Computed values

compound & symmetry & case & experiment & functional & remark & result \\
\hline
cyclohexaselenium (Se) & - & under an applied pressure of 8 GPa & Se (R-3) at ambient pressure: volume 27.51 Å³/atom (diffraction) & rVV10 & - & V/N 22.2 Å³/atom \\
Li$_{5}$NI$_{2}$ & Immm, no. 71 & - & - & HSE06 & - & calculated smallest direct gap 3.540 eV \\
CClF3 & Cmc21 & at 8 GPa & - & r2SCAN+D3(BJ) & - & V/N 11.6 Å³/atom \\
BaRaPb$_{2}$F$_{8}$ & P4/mmm, no. 123 & - & - & PBEsol & - & ΔE$_{f}$ -3.08 eV atom⁻¹ \\
TiSe2 & Fd-3m & - & - & PET-OMAD-S (machine-learned potential) & without LO-TO splitting & maximum zone-center phonon frequency (no LO-TO splitting) 295 cm^-1 \\
GaAlBAs3 & Imm2 & - & - & HSE06 & - & calculated smallest direct gap 1.401 eV \\
ScCo$_{2}$BSi & Fmm2, no. 42 & - & - & r2SCAN & - & V/N 11.6 Å³/atom \\
AgCuCl6 & R-3 & - & - & HSE06 & doubtful: a missing or small moment may come from starting with too little spin, or none & ΔE$_{f}$ -0.05 eV atom⁻¹ \\
LaPtCu$_{4}$ & F$\bar{4}$3m, no. 216 & - & - & r2SCAN & - & ΔE$_{f}$ -0.31 eV atom⁻¹ \\
ordered AlAs$_{0.5}$P$_{0.25}$Sb$_{0.25}$ & I$\bar{4}$, no. 82 & - & - & MS1 & - & effective mass of electrons 0.30 m₀ \\
CsB3S5 & P1 & - & - & r2SCAN+SOC & - & ΔE$_{f}$ -0.78 eV atom⁻¹ \\
ordered Hf$_{0.5}$Ti$_{1.5}$Ge & I4mm, no. 107 & - & - & HSE06 & - & N(E) within ~0.2 eV of E$_{F}$ 0.720 states/eV per atom \\